Simulation summary

Q: What does r²SCAN give for SrLi₄Sb₂ in R3̄m?
A: The ρ is 3.64 g/cm3, the energy above the convex hull of competing phases is -6 meV/atom and the cohesive energy is 2.80 eV atom⁻¹.

Q: What does r²SCAN give for Te₆O₁₁Cl₂ in P2₁?
A: The high-frequency dielectric constant ε∞ is 4.44, the minimum optical phonon frequency at q = 0 is 28 cm^-1, the top of the phonon spectrum at Γ with the LO–TO correction applied is 816 cm^-1 and the minimum principal static dielectric constant εs,min is 12.20.

Q: What does r²SCAN give for Hg₂BaAs₂ in I4/mmm?
A: The net magnetization is 0.00 μB per atom.

Q: What does r2SCAN+rVV10 give for CeLi₂Br₆ in P3̄1m?
A: The ΔHf is -1.73 eV atom⁻¹.

Q: What does r2SCAN+rVV10 give for GeBr₂ in P3̄?
A: The ρ is 4.27 g/cm3 and the cohesive energy is 2.90 eV atom⁻¹.

Q: What does r²SCAN give for Zn₂BiNaTe₄ in P3̄m1?
A: The electronic dielectric permittivity εel (r2SCAN meta-GGA) is 10.07.

Task: estimate the a calculation of effective masses (r2SCAN on HSE06+D3's structure, without spin-orbit coupling) result for CuSe₂Br in P2₁/c.
Answer: minimum eigenvalue of the hole effective-mass tensor 0.81 m_0, maximum eigenvalue of the hole effective-mass tensor 5.22 m_0, splitting between the top two valence bands at the VBM 0.12 eV, smallest vertical gap to the next band up among states near the conduction band edge 0.00 eV and smallest energy separation to the next band among states near the valence band maximum 0.00 eV

Q: What does r²SCAN give for Rh2SiP in P21/m?
A: The volume per atom is 13.9 Å3/atom.

Q: What does r²SCAN give for SnPbO₃ in R3c?
A: The minimum optical vibrational frequency is 56 cm^-1 and the wavenumber span over which the real part of the dielectric function ε1 is negative, within 30 to 330 cm⁻¹ is 128 cm^-1.

Q: What does r²SCAN give for SrBON in P2₁/c?
A: The theoretical minimum direct band gap is 3.90 eV.

Q: What does r²SCAN give for CdLiNaO₂ in P3m1?
A: The electronic dielectric permittivity εel (r2SCAN meta-GGA) is 3.87.

Q: What does r²SCAN give for Ti2Al6SiC in R-3m?
A: The theoretical electronic band gap is 0.00 eV.

Task: estimate the HSE06 with spin-orbit coupling result for BaPoO₃ in Pnma.
Answer: bandgap calculated using HSE06 with SOC 1.04 eV, E_inv (HSE06, negative for inverted bands) -1.59 eV and topological bandgap Eg,topo (HSE06) 1.04 eV

Task: estimate the PBEsol, harmonic result for NiO in Fm-3m.
Answer: lowest Γ-point optical phonon frequency (PBEsol, negative if imaginary) 323 cm^-1, PBEsol maximum zone-center phonon frequency without the nonanalytic term 373 cm^-1, min ωph(q) over cell-doubling q (PBEsol, < 0 if imaginary) 163 cm^-1, GGA-PBEsol frequency of the leading phonon instability (negative, 0 if absent) 0 cm^-1, PBEsol highest phonon frequency ω_max 439 cm^-1 and PBEsol mean phonon frequency ⟨ω⟩ 280 cm^-1
When it is measured, the highest zone-centre phonon is 399 cm⁻¹ (at room temperature, by infrared reflectivity, on a single crystal).

Q: What does HSE give for AcCN₂Cl in P2₁/m?
A: The theoretical electronic band gap is 5.05 eV.

Q: What does GW (G0W0@r2SCAN) give for ScCl₃ in P6₃/mcm (start: r²SCAN)?
A: The theoretical electronic band gap is 5.90 eV.

Q: What does r2SCAN+rVV10 give for xenotime-type ScAsO₄?
A: The ΔHf is -2.53 eV atom⁻¹.

Task: estimate the HSE result for Tl4SnS4 in P21/c.
Answer: theoretical minimum direct band gap 2.24 eV
In the lab, it shows a band gap of 2.0 eV.

Q: What does r²SCAN give for Mg₃B₄ in Immm?
A: The energy above the convex hull of competing phases is 97 meV/atom and the DOS at the Fermi level is 0.16 per eV per atom.

Task: estimate the rev-vdW-DF2 result for ReNa₂NCl₄ in Imm2.
Answer: net magnetization 0.00 μB per atom

Task: estimate the r²SCAN result for GaLiK₂F₆ in Fm3̄m.
Answer: ΔHf -3.12 eV atom⁻¹

Q: What does r2SCAN+rVV10, averaged at 300 K give for SnNiLuLi in F4̄3m?
A: The average effective mass of holes is 0.30 m_0.

Task: estimate the r2SCAN+rVV10 result for ZnTl₂S₄ in I4̄.
Answer: ρ 5.85 g/cm3 and cohesive energy 3.07 eV atom⁻¹

Q: What does r²SCAN give for B₂SO₆ in I4̄2d?
A: The theoretical electronic band gap is 7.24 eV.